Simulation summary

ZnAu₂Sr₂ (C2/m) / r²SCAN / volume: 26 Å³/atom
Ag2AuF6 (C2/c) / r²SCAN / volume: 16 Å³/atom
GaScZnO₄ (R3m) / r²SCAN / volume: 11 Å³/atom
Co2Ni5Pt (Immm) / r²SCAN / volume: 11 Å³/atom
SrMg3Pt2 (C2/m) / r²SCAN / volume: 22 Å³/atom
Ca₃Cu₃As₄O₁₆ (C2) / r2SCAN+U / volume: 14 Å³/atom [lab value: Ca3Cu3As4O16 (P21/c): volume = 12.87 Å³/atom (diffraction)]
YCeBa₂O₅ (Cmc2₁) / r2SCAN+U / volume: 18 Å³/atom
Li4PdGeO6 (C2) / r²SCAN / volume: 9 Å³/atom